Simulation summary

| Crystal | Symmetry | Case | Functional | Remark | Result | experiment |
|---|---|---|---|---|---|---|
| wurtzite ZnSe | - | - | MACE-MPA-0 (machine-learned potential) | - | formation energy -0.73 eV/atom | ZnSe (stilleite, F-43m): formation enthalpy -163 kJ/mol |
| orthorhombic TaV2W3 | Cmmm | (010) surface plane, 4.4-Å-thick slab | DFT-LDA | - | density of states within about 0.2 eV of the Fermi level 1.256 states/eV per atom | - |
| R8 Si | R-3 | neutral monovacancy (site 2 of 2), supercell size: 32 atoms, reference: pure elements | DFT (PBE) | - | formation energy 2.63 eV | - |
| RuIrNiCu | Pmm2 | (110) surface, 4.4 Å film | DFT (PBEsol) | doubtful: it includes the strain energy of another functional's geometry | surface energy 2.38 J/m2 | - |
| wurtzite AlSb | - | (10-10) surface plane, 11.3-Å-thick slab | AM05 | - | ionization potential 4.67 eV | AlSb (phase not stated): ionisation energy 5.22 eV (photothreshold) |
| cubic AlN | F-43m | (110) surface plane, 4.7-Å-thick slab | DFT (PBE) | - | electron affinity 3.58 eV | AlN (wurtzite, P63mc): electron affinity 1.9 eV (298 K) |
| rhombohedral Ga2SeS | R3m | 2D sheet, 1L | r²SCAN+D3(BJ) | doubtful | ionization potential 6.45 eV | - |
| alpha-CuInSe2 | - | (110) surface plane, 6.1-Å-thick slab | HSEsol | - | electron affinity 4.45 eV | CuInSe2 (I-42d): electron affinity 4.58 eV |
| trigonal SnO2 | P3221 | (0001) surface plane, 10.4-Å-thick slab | DFT (PBE) | - | ionization potential 7.24 eV | SnO2 (P42/mnm): ionisation energy 7.9 eV (valence band maximum relative to vacuum) |
| Nb2CN | Imm2 | S substituting for N, 12.5% S | DFT (PBE) | - | lattice constant a 3.031 Å; lattice constant b 5.796 Å; lattice constant c 5.249 Å; mean distance from the doped site to its 6 nearest neighbours 2.387 Å; change in volume per atom 2.632 % | - |
| ZrTiC2 | Pmmn | (010) surface, 4.8 Å film | DFT-LDA | - | density of states within about 0.2 eV of the Fermi level 0.699 states/eV per atom | - |
| Hf2TiSnS8 | - | 2D sheet | DFT (PBEsol) | - | hole mass (harmonic mean over directions) 0.327 m_e | - |
| rhombohedral PbCdTe2 | R-3m | (10-10) surface plane, 7.8-Å-thick slab | hybrid DFT (HSE06) | - | computed band gap 1.40 eV | - |
| fluorite-type SrCl2 | Fm-3m | (111) surface plane, 16.0-Å-thick slab | PBE+D4 | - | ionization potential 7.25 eV | - |
| ZnTe | - | (110) thin film, about 9 Å thick, with selenium in place of the outermost tellurium | DFT (PBE) | - | computed band gap 1.32 eV | - |
| orthorhombic HfGeTe4 | Cmc21 | (110) surface plane, 3.8-Å-thick slab | DFT (PBE) | - | ionization potential 5.03 eV | - |
| orthorhombic MgZnF4 | Cmmm | - | PBE0@PBE | - | computed smallest direct gap 8.255 eV | - |
| wurtzite GaN | - | (10-10) surface plane, 11.0-Å-thick slab | DFT (PBE) | - | ionization potential 5.82 eV | GaN (P63mc): ionisation energy 7.5 eV (p-type; sum of electron affinity and band gap) |
| Ta3MoS8 | - | 2D sheet | revPBE | doubtful: it includes the strain energy of another functional's geometry | energy of mixing from MoS2 and TaS2 as such sheets 7.084 meV/atom | - |
| Al5Ga3N8 | P-4 | - | DFT (PBE) | - | volume 11.1 Å³/atom | - |
| rhombohedral Cd2SSe | R-3m | - | DFT (PBE) | - | density of states within about 0.4 eV of the Fermi level 0.109 states/eV per atom | - |
| trigonal MgZnO2 | P3m1 | (11-20) surface plane, 9.8-Å-thick slab | DFT-LDA | - | ionization potential 6.16 eV | - |
| trigonal Ga4Se3S | P3m1 | neutral sulfur antisite on the selenium site (site 2 of 3), supercell size: 32 atoms, reference: pure elements | SevenNet-0+D3(BJ) (machine-learned potential) | - | formation energy -0.29 eV | - |
| TiTaSiGe | Cm | (010) surface, 3.6 Å film | DFT (PBEsol) | - | density of states within about 0.2 eV of the Fermi level 1.044 states/eV per atom | - |
| B31 NiSi | - | - | MACE-MPA-0 (machine-learned potential) | - | volume 12.1 Å³/atom | volume 12.10 Å³/atom (diffraction) |
| monoclinic Na2BiSbO4 | C2 | - | DFT (PBE) | - | density 5.691 g/cm³; mean distance to the nearest neighbour 2.143 Å; lattice constant a 7.519 Å; lattice constant b 7.507 Å; lattice constant c 5.814 Å; β of the conventional cell 128.4 ° | - |
| monoclinic Sc2Ga3AlN6 | Cm | - | DFT (PBEsol) | - | hole mass (harmonic mean over directions) 0.748 m_e | - |
| epsilon-InSe | - | 2D sheet, layer count 2 | DFT-LDA | - | electron affinity 4.71 eV | InSe (layered, R3m): electron affinity 4.45 eV (few layers) |
| cubic Cu3Zn3P4 | P-43m | - | DFT (PBE) | - | density of states within about 0.4 eV of the Fermi level 0.412 states/eV per atom | - |
| tetragonal SrCaTi2O6 | I-42m | - | hybrid DFT (HSE06) | - | computed smallest direct gap 3.755 eV | - |
| WCoAl | P3112 | (0001) surface, 4.3 Å film | EAM (force field) | - | surface energy 1.47 J/m2 | - |
| monoclinic Ga2O3 | - | (100) surface plane, 17.9-Å-thick slab | RPBE | - | electron affinity 4.78 eV | electron affinity 4 eV (single crystal, (100) face, photoemission spectroscopy) |